AlB2-type vanadium diboride (space group P6/mmm), (11-20)-oriented surface, 7.5 Å thin film; PBEsol; work function φ 5.28 eV; vs measured: VB2 (P6/mmm): work function 4.03 eV (298 K)
CsCl-type iron monoaluminide, (110)-oriented surface, 10.2 Å thin film; PBEsol; work function φ 4.46 eV
Cu2Ni3Sn2 (space group C2/m), (001)-oriented surface, 14.5 Å thin film; LDA; work function φ 4.28 eV
TaSiC2 (space group P3m1), (11-20)-oriented surface, 9.7 Å thin film; revPBE; work function φ 3.84 eV
NiSi2 (space group Fm-3m), (110) surface, 5.7 Å film; PBEsol; work function φ 5.06 eV; vs measured: NiSi2 (Fm-3m): work function 5.03 eV
W3Ge2Si4 (space group Fmm2), (010)-oriented surface, 13.9 Å thin film; rev-vdW-DF2; work function φ 4.59 eV
Li2VMoO4 (space group C2/m), (010)-oriented surface, 6.9 Å thin film; PBEsol; work function φ 3.20 eV
Mo3TlTe3 (space group P6_3/m), (10-10)-oriented surface, 8.2 Å thin film; HSE06; work function φ 3.89 eV
CuNi3Sn2 (space group Immm), (001)-oriented surface, 6.4 Å thin film; PBEsol; work function φ 4.37 eV
ordered Sn1.5Ge1.5H, 2D sheet, F substituted for the outermost H atoms; HSE06 (remark: doubtful: the step to a band edge, which was taken from another method's bands, may not hold here); work function φ 6.84 eV
FeSi-type RuSi (space group P213), (001) surface, 9.4 Å film; PBE; work function φ 4.59 eV
Cu, (001) film, about 7 Å thick, with Sb for the outermost Cu; PBEsol; work function φ 3.10 eV
BN, O substituting for N in a sheet, 1 in 16; PBE (remark: doubtful); work function φ 1.38 eV
C11b molybdenum disilicide, (110)-oriented surface, 6.8 Å thin film; LDA; work function φ 4.45 eV; vs measured: MoSi2 (I4/mmm): work function 4.73 eV
SrHfSe6, 2D sheet; PBE (remark: doubtful); work function φ 6.05 eV
dibarium nitride (space group R-3m), (11-20)-oriented surface, 9.8 Å thin film; optB86b-vdW; work function φ 2.39 eV
niobium mononitride, thin (10-10)-oriented layer, approximately 10 Å thick; PBEsol; work function φ 3.74 eV
NiFe (space group Pmmn), (100)-oriented surface, 7.5 Å thin film; PBEsol; work function φ 4.28 eV
PtPdSi (space group C2/m), (010) surface, 5.9 Å film; r²SCAN; work function φ 4.86 eV
MoReS3Se (space group Pm), 2D sheet, 2-layer; PBE (remark: doubtful); work function φ 4.53 eV
AuCu3Sn4 (space group P-3m1), (10-10)-oriented surface, 10.8 Å thin film; PBE; work function φ 4.38 eV
TiTa3NbC5 (space group Imm2), (010)-oriented surface, 4.4 Å thin film; PBE; work function φ 3.37 eV
Ni2AuInBi (space group P3m1), (11-20)-oriented surface, 6.5 Å thin film; LDA; work function φ 4.59 eV
loellingite iron diarsenide, (100)-oriented surface, 13.1 Å thin film; LDA; work function φ 4.97 eV
MgAg2 (space group C2/m), (110)-oriented surface, 5.9 Å thin film; PBE; work function φ 3.90 eV
potassium metal, thin (001)-oriented layer, around 8 angstroms thick, outermost potassium swapped out for lithium; PBEsol; work function φ 2.76 eV
HfN (space group P63/mmc), (10-10) surface, 10.9 Å film; rVV10; work function φ 4.13 eV; vs measured: HfN (Fm-3m): work function 3.7 eV
HfWC, thin (11-20)-oriented layer, around 8 angstroms thick, outermost hafnium swapped out for tantalum; PBEsol; work function φ 3.93 eV
tantalum tetratelluride, thin (110)-oriented layer, around 9 angstroms thick, outermost tellurium swapped out for selenium; optB88-vdW; work function φ 4.29 eV
carbon (space group R-3m), 2D sheet, 1-layer; HSEsol (remark: doubtful); work function φ 4.35 eV; vs measured: C (P63/mmc): work function 4.8 eV (film, 7 layers, Kelvin probe force microscopy in ultra-high vacuum)
WTe2 (space group Pmn21), sheet, 1 layer; rev-vdW-DF2; work function φ 4.63 eV; vs measured: WTe2 (Pmn21): work function 4.9 eV ((001) face, laser ARPES)
MgMnGe, (001) film, about 13 Å thick; PBEsol; work function φ 3.57 eV